DFT results

1. AlIBr4Cl4 (P1): rev-vdW-DF2 atomic volume 32.7 A^3/atom
2. Pa3Ni3Sn4 (I-43d): DFT (r2SCAN) atomic volume 20.7 A^3/atom
3. Si12O23 (P1): DFT (r2SCAN) atomic volume 12.7 A^3/atom
4. Mg3Al2B2 (P-6m2): DFT (r2SCAN) atomic volume 15.1 A^3/atom
5. NiFeF6 (P-1): r²SCAN+U atomic volume 11.6 A^3/atom
6. Ag2MgGeSe4 (I-42m): DFT (r2SCAN) atomic volume 25.9 A^3/atom
7. LiSi8 (R3m): DFT (r2SCAN) atomic volume 18.4 A^3/atom
8. Au2BrCl (P42cm): r²SCAN+rVV10 atomic volume 25.8 A^3/atom
9. SnO2 (P2/m): DFT (LDA) atomic volume 12.6 A^3/atom [lab value: SnO2 (P42/mnm): volume = 11.92 Å³/atom (diffraction)]
10. KBa4Sb3O (I4/mcm): r²SCAN+rVV10 atomic volume 35.9 A^3/atom
11. Cs3PdH3 (P4/mmm): r²SCAN+rVV10 atomic volume 27.5 A^3/atom
12. CdBrCl (Pnma): DFT (r2SCAN) atomic volume 28.3 A^3/atom